With r2SCAN, we obtain for FeRuAlP (#25) (1:1 superlattice) (remark: doubtful) an enthalpy of formation of -0.3 eV per atom.
With HSE06, we obtain for CuBS2 (#122) an enthalpy of formation of -0.5 eV per atom.
With rSCAN, we obtain for C11b Cr2Al (remark: doubtful: it includes the strain energy of another functional's geometry) an enthalpy of formation of 0.0 eV per atom. Measurements on Cr2Al (I4/mmm) find a formation enthalpy of -32.7 kJ/mol, or -0.113 eV/atom (C11).
Calculations on Ni2Al3 (I4/mmm) with PET-OMat-S (machine-learned potential) yield an enthalpy of formation of -0.5 eV per atom. Experiment gives Ni2Al3 (δ, P-3m1) a formation enthalpy of -282.6 kJ/mol, or -0.5858 eV/atom.
Calculations on YSiGe (P2/c) (2 + 2 superlattice) with mBEEF (remark: doubtful: it includes the strain energy of another functional's geometry) yield an enthalpy of formation of -0.5 eV per atom.
With PBEsol, we obtain for IrCo4Ni (C2) an enthalpy of formation of 0.0 eV per atom.
With PBEsol, we obtain for VZnAlGa (#25) (2:2 superlattice) an enthalpy of formation of -0.2 eV per atom.
With PBEsol, we obtain for Cr2FeGa (#71) an enthalpy of formation of -0.1 eV per atom.
Calculations on distrontium copper trioxide (#71) with MACE-MPA-0 (machine-learned potential) yield an enthalpy of formation of -2.2 eV per atom.
With r2SCAN, we obtain for HfZrFeNi (#38) an enthalpy of formation of -0.2 eV per atom.
Calculations on Ba2Cu2BiAs (#187) (1:1 superlattice) with r2SCAN yield an enthalpy of formation of -0.8 eV per atom.
Calculations on BiInAsP (#160) (2:2 superlattice) with PET-OMAD-S (machine-learned potential) yield an enthalpy of formation of 0.1 eV per atom.
Calculations on AlGaSe3 (#25) (2:2 superlattice) with r2SCAN yield an enthalpy of formation of -0.8 eV per atom.
Calculations on In2BiAs (P-4m2) with PET-MAD-S 1.6 (machine-learned potential) yield an enthalpy of formation of -0.2 eV per atom.
With PET-MAD-S 1.6 (machine-learned potential), we obtain for Ag2ScInS4 (P2221) (2 + 2 superlattice) an enthalpy of formation of -1.0 eV per atom.
Calculations on fluorite-type nickel disilicide with LDA yield an enthalpy of formation of -0.5 eV per atom. Experiment gives NiSi2 (Fm-3m) a formation enthalpy of -86.5 kJ/mol, or -0.299 eV/atom (298 K).
With HSE06, we obtain for Mg3ZnSe2S2 (#6) (2:2 superlattice) an enthalpy of formation of -1.3 eV per atom.
Calculations on Pt4Ag2InGa (#123) (2:2 superlattice) with r2SCAN yield an enthalpy of formation of -0.4 eV per atom.
With revTPSS, we obtain for Cs2Cd2PSb (#99) (remark: doubtful: it includes the strain energy of another functional's geometry) an enthalpy of formation of -0.4 eV per atom.
With RPA@r²SCAN, we obtain for WC-type ruthenium monocarbide an enthalpy of formation of 0.6 eV per atom.
Calculations on cubic calcium metagermanate perovskite with r2SCAN yield an enthalpy of formation of -2.4 eV per atom. Experimentally, CaGeO3 (P-1) has a formation enthalpy of -1280 kJ/mol (298 K, thermochemical tables).
Calculations on Fe2Co4ZnSi (P4/mmm) (1 + 1 superlattice) with r²SCAN-L (remark: doubtful: it includes the strain energy of another functional's geometry) yield an enthalpy of formation of -0.2 eV per atom.
With PBEsol, we obtain for Ru2BiSb (#26) (1:1 superlattice) an enthalpy of formation of 0.1 eV per atom.
Calculations on Cu4TiGeSe3S3 (#8) (2:2 superlattice) with PET-MAD-S 1.6 (machine-learned potential) yield an enthalpy of formation of -0.6 eV per atom.